According to PBE, FeRuBi$_{2}$O$_{6}$ (R3) (+1.6% biaxial strain parallel to (0001), zero out-of-plane strain) has an electronic DOS in a window of about ±0.2 eV centered on the Fermi energy of 0.756 states/eV per atom, a near-E$_{F}$ spin polarization of 27.96 %, a highest spin magnetic moment among all atomic sites of 3.687 Bohr magnetons, an E(ε) − E(0) of 6.152 meV atom⁻¹ and an average in-plane stress (tensile positive) of 4.769 GPa.
According to PBE, Pb2HfGeN4 (Cm) (+3% uniaxial strain along [100], other dimensions held) has a mean nearest-neighbour distance of 2.044 angstrom, a shortest Hf–X distance (X in the first shell) of 2.037 angstrom and a longest Hf–neighbour distance in the first coordination sphere of 2.081 angstrom.
According to PBE+D3(BJ), Al$_{4}$Te$_{2}$SeS (P3m1) (-1.6% (0001) biaxial strain) (remark: doubtful) has an ε$_{∞}$ (isotropic average) of 7.742.
According to AM05, AlIn$_{4}$P$_{5}$ (Imm2) (at 2 GPa) has an electron effective mass of 0.09 m₀.
According to LDA, RbYSn2O6 (I-42m) has an electron effective mass of 0.29 m₀.
According to vdW-DF-cx, InSc$_{6}$YN$_{8}$ (Cmmm) (+3% (001) biaxial strain) has an electron effective mass of 0.26 m₀.
At the PBE+U level, Mn$_{3}$NiLi$_{2}$O$_{8}$ (R-3m) (remark: not the ground state) shows a net spin moment of 0.79 μ_B/atom. In the lab, LiNi0.5Mn1.5O4 (alloy, spinel) shows a saturation moment per atom of 0.469 μB (4.2 K).
At the SCAN level, V$_{2}$N (I4$_{1}$/amd) shows an electronic DOS in a window of about ±0.2 eV centered on the Fermi energy of 0.812 states/eV per atom.
According to PBE, NbZr$_{2}$HfO$_{8}$ (P-4m2) (+1.5% biaxial strain parallel to (001), zero out-of-plane strain) has a mean nearest-neighbour distance of 2.078 angstrom, a shortest Zr–X distance (X in the first shell) of 2.087 angstrom and a longest Zr–neighbour distance in the first coordination sphere of 2.089 angstrom.
According to MACE-MPA-0 (machine-learned potential), Rh$_{2}$CuP$_{2}$I$_{2}$ (F-43m) has a formation energy from the elements of -0.26 eV/atom.
According to PBEsol, NbV2Si6 (C222) has an a of 4.649 angstrom, a b lattice parameter of 7.984 angstrom, a c-axis lattice parameter of 6.413 angstrom, a mass density of 5.069 g/cm³, a mean nearest-neighbour distance of 2.493 angstrom and a shortest V–X distance (X in the first shell) of 2.492 angstrom.
At the PBEsol level, AlPdLi$_{2}$ (F-43m) (lattice parameters set to Li$_{2}$AgAl values) shows an electronic DOS in a window of about ±0.2 eV centered on the Fermi energy of 0.392 states/eV per atom, an average v$_{F}$ of 8.196 10⁵ m/s, a shear modulus (VRH average) of 26.10 GPa, a polycrystalline Young's modulus (Hill) of 66.47 GPa, a C$_{11}$ of 67.22 GPa and a C$_{12}$ of 39.69 GPa.
According to MACE-MPA-0 (machine-learned potential), Ti$_{2}$SnBa$_{3}$O$_{9}$ (P4/mmm) has a volume per atom of 13.6 Å³ per atom.
At the PBEsol level, MnSnO3 (R3c) shows an a of 5.363 angstrom, a c-axis lattice parameter of 14.07 angstrom, a mass density of 6.299 g/cm³, a mean nearest-neighbour distance of 2.060 angstrom, a shortest Sn–X distance (X in the first shell) of 2.059 angstrom and a longest Sn–neighbour distance in the first coordination sphere of 2.133 angstrom.
According to SevenNet-l3i5 (machine-learned potential), Co$_{2}$Ir (P-3m1) (remark: without LO-TO splitting) has a top zone-centre optical mode of 377 cm⁻¹.
According to rVV10, MoWS$_{4}$ (P-3m1) (lattice parameters set to WMoSe$_{4}$ values) has a theoretical min. direct gap of 1.000 eV. When unstrained MoWS4 (alloy, P63/mmc) is measured, the smallest direct gap is 1.85 eV (photoluminescence).
At the PBEsol level, V$_{2}$Ti$_{3}$CN$_{4}$ (R3m) (+3.6% shear deformation between [0001] and [1-100]) shows a mean nearest-neighbour distance of 2.037 angstrom, a shortest Ti–X distance (X in the first shell) of 2.036 angstrom and a longest Ti–neighbour distance in the first coordination sphere of 2.137 angstrom.
At the PBEsol level, NbTaC$_{2}$ (Imm2) (remark: without LO-TO splitting) shows a top zone-centre optical mode of 556 cm⁻¹.
According to PET-OMat-S (machine-learned potential), corundum-type Ta$_{2}$Mg$_{4}$O$_{9}$ (+3% (11-20) biaxial strain) has a volume per atom of 11.5 Å³ per atom. Experimentally, unstrained Ta2Mg4O9 (P-3c1) has a volume of 10.82 Å³/atom (diffraction).
According to WC, GaScN$_{2}$ (R-3m) has an electron effective mass of 0.49 m₀.
According to PBE, Co$_{6}$NbTa (P4/mmm) (under uniaxial strain of -2% in the [100] direction) has an electronic DOS in a window of about ±0.2 eV centered on the Fermi energy of 0.924 states/eV per atom.
At the AM05 level, AlGa$_{2}$N$_{3}$ (Cm) shows a reciprocal of the direction-averaged inverse hole effective mass of 0.506 m₀.
At the PBE level, Al$_{3}$Ga$_{2}$InAs$_{6}$ (Pm) shows a theoretical min. direct gap of 0.767 eV.
At the PBEsol level, quartz (SiO$_{2}$) (P3$_{2}$21) (+2.4% uniaxial deformation along [0001], cell otherwise fixed) (remark: without LO-TO splitting) shows a top zone-centre optical mode of 1148 cm⁻¹. Measurements on unstrained SiO2 (P3221) find a highest zone-centre phonon of 1157 cm⁻¹ (1.5 K, infrared reflectivity fit).